| crystal | space group | system | method | remark | result | observed |
|---|---|---|---|---|---|---|
| V6IrGe | Pm-3 | (100) surface | BEEF-vdW, on RPBE's structures | - | adsorption energy ΔE_ads of CO calculated with the BEEF-vdW functional -2.19 eV | - |
| cubic nickel diphosphide | #205 | interstitial S atom | r2SCAN meta-GGA | with one P atom pushed out of its site | relaxation volume Ω_rel of an interstitial sulfur atom 22.2 Å³ | - |
| TlAsO2 | #9 | - | r2SCAN meta-GGA | - | computed band-gap energy 2.8 eV | - |
| TaMn3 | #156 | - | r²SCAN+rVV10 | - | E_form -0.1 eV per atom | - |
| U2NiSb4 | #115 | - | r2SCAN meta-GGA | - | average energy of a set of vacancies 1.24 eV | - |
| Zr2Ru | #227 | - | r2SCAN meta-GGA | - | atomic volume 20 Å^3/atom | - |
| lithium nickel vanadate (LiNiVO4) | #95 | - | r²SCAN+U | - | mass per unit volume 4.36 g/cm^3; formation energy with respect to competing phases -7 meV/atom | LiNiVO4 (spinel, Fd-3m): density 4.328 g/cm³ (X-ray density) |
| Cr2Ru | #227 | (100) surface | r2SCAN meta-GGA | - | γ_surf 2.5 J m-2 | - |
| HfNb5C6 | #12 | (111) surface, sites: 1 | RPA, on RPBE's structures | - | O adsorption energy (RPA) -1.52 eV | - |
| K6MnTe4 | #186 | - | r²SCAN+rVV10 | - | largest local moment 4.40 Bohr magnetons; Js 0.00 T; energy advantage of parallel spin alignment over the best alternative arrangement -2 meV per magnetic atom | - |
| antiperovskite La3InO | #221 | (110) surface | r²SCAN+rVV10 | - | γ_surf 1.3 J m-2 | - |
| tin niobate (SnNb2O6) | #15 | - | r²SCAN+rVV10 | - | mass per unit volume 5.75 g/cm^3; formation energy with respect to competing phases -32 meV/atom; cohesive energy (E_coh) 6.43 eV per atom | - |
| Hg2ZnS3 | #36 | - | HSE06 hybrid DFT | - | magnetization M 0.0 μB/atom | - |
| Ca3Au4In7 | C2/m | - | r2SCAN meta-GGA | - | mass per unit volume 8.58 g/cm^3; formation energy with respect to competing phases 21 meV/atom; cohesive energy (E_coh) 3.20 eV per atom; electronic DOS g(EF) 0.36 per eV per atom | - |
| Ir2Ge5 | C2/c | interstitial He | r2SCAN meta-GGA | - | interstitial helium binding energy -1.98 eV; relaxation volume Ω_rel of an interstitial helium atom 11.1 Å³; change in total magnetic moment of the cell on adding one He atom 0.00 Bohr magnetons | - |
| Sr2CdAs2 | #36 | - | r²SCAN+rVV10 | - | atomic volume 29 Å^3/atom | volume 28.52 Å³/atom (150 K, diffraction) |
| Bi2Si2O7 | C2/m | - | r²SCANh | - | magnetization M 0.0 μB/atom | - |
| BiScTe3 | #11 | - | r²SCAN+rVV10 | - | E_form -0.8 eV per atom | - |
| Zr2InN | #194 | - | r2SCAN meta-GGA | - | surface energy of the most stable facet and termination 1.47 J m-2; work function of the most stable termination of the lowest-energy surface 3.68 eV | - |
| Mg4Zn12TeSe15 | #8 | - | r²SCANh | - | E_form -1.0 eV per atom | - |
| Al8Ge | #139 | (411) surface | r2SCAN meta-GGA | - | γ_surf 0.9 J m-2 | - |
| Th2Sb3Se | #99 | - | r²SCAN+rVV10 | - | elongation of the equilibrium crystal shape 1; Wulff shape flatness 1.09; Wulff area fraction of the main facet family 53 %; weighted surface energy of the Wulff shape 0.885 J m-2; formation energy of a 5 nm nanoparticle -1.018 eV per atom; sphericity of the equilibrium crystal shape 0.91 | - |
| HfZr2Ni4Sb4 | #121 | (101) surface | the study of adsorption in BEEF-vdW (on RPBE's structures) | - | BEEF-vdW ensemble uncertainty in the C adsorption energy 0.23 eV; BEEF-vdW ensemble standard deviation of the CH3 adsorption energy 0.13 eV; BEEF-vdW ensemble uncertainty in the adsorption energy difference between C and CH3 0.23 eV | - |
| MgZnS2 | #33 | (010) surface, against: water | HSE06, as a correction to r²SCAN+rVV10 | - | HSE06-calculated ionization energy (IE) 7.01 eV; EA (HSE06) 2.92 eV | - |
| MgInF5 | #15 | (010) surface | r2SCAN meta-GGA | - | γ_surf 0.5 J m-2 | - |
| TiMn2Al5 | #139 | (001) surface | r2SCAN meta-GGA | - | γ_surf 1.9 J m-2 | - |
| CaAg5In | #62 | (001) surface | r2SCAN meta-GGA | - | γ_surf 0.9 J m-2 | - |
| RbGdHgS3 | Cmcm | (011) surface | r²SCAN+rVV10 | - | γ_surf 0.5 J m-2 | - |
| MnZrO3 | #161 | - | r²SCAN+U | - | E_form -3.1 eV per atom | - |
| Cu3PS4 | P-43m | no spin | r2SCAN meta-GGA | - | atomic volume 23 Å^3/atom | Cu3PS4 (Pmn21): volume 17.52 Å³/atom (diffraction) |
| Ta3Fe3AlSi5 | #71 | (121) surface | r2SCAN meta-GGA | - | γ_surf 2.4 J m-2 | - |
| Li4Ni3Ti5O16 | P1 | - | r²SCAN+U+rVV10 | - | E_form -2.5 eV per atom | - |